Computed values

crystal & symmetry & system & experiment & functional & remark & computed E$_{gap}$ [eV] \\
\hline
Tl$_2$SnF$_6$ & P-3m1 & - & - & HSE & - & 5.5 \\
BiICl$_2$ & C2/m & - & - & DD-r2SCANH with spin-orbit coupling & - & 2.9 \\
LaAlSi & P-6m2 & - & - & r²SCAN & - & 0.0 \\
LiMgH3 & R-3 & - & - & HSE & - & 5.0 \\
Li$_4$ZnBeO$_4$ & I-42m & - & - & DD-r2SCANH with spin-orbit coupling & - & 7.7 \\
B$_2$SeS & C2/m & - & - & HSE & - & 2.8 \\
CaMgSiS4 & Pnma & - & - & r²SCAN & - & 3.7 \\
YScAg2 & Fm-3m & - & - & GGA-PBE & - & 0.0 \\
TlCuO & C2/m & - & - & HSE & - & 0.7 \\
SnSi$_2$O$_6$ & C2 & - & - & HSE & - & 5.3 \\
Rb$_2$Al$_2$Si$_3$O$_{10}$ & Fdd2 & - & - & HSE & - & 6.5 \\
Ba$_3$Tm$_2$O$_5$Cl$_2$ & I4/mmm & - & - & HSE & 4f levels left out & 5.2 \\
Tl2Cd3Br8 & R-3m & - & - & HSE & - & 3.9 \\
CaCN$_2$ & R-3m & - & - & HSE & - & 4.8 \\
TaS$_2$Cl$_2$ & C2/m & - & - & HSE06+D3 & - & 2.1 \\
Li$_2$BeSiTe$_4$ & I-4 & - & - & r²SCAN & - & 1.8 \\
TcO$_3$F & P2$_1$ & - & - & HSE & - & 3.4 \\
CaPb(OH)4 & P2/m & - & - & HSE & - & 3.4 \\
BeAl$_2$O$_4$ & Pnma & - & band gap 9.0 eV (approximate value) & DD-r2SCANH & - & 10.5 \\
cubic BaSnO3 & Pm-3m & start: r²SCAN & band gap 2.99 eV (cubic perovskite, single crystal, 300 K, optical absorption) & GW (G₀W₀@r2SCAN) & - & 3.0 \\
PbCuI$_3$ & P3m1 & - & - & HSE & - & 2.1 \\
La$_3$Lu$_3$Se$_7$S$_2$ & P2$_1$/m & - & - & HSE & - & 2.2 \\
Tl2Zn3Ga4S12 & I-4 & - & - & HSE & - & 2.5 \\
Y$_2$ZrNi$_2$ & R-3 & - & - & r²SCAN & - & 0.0 \\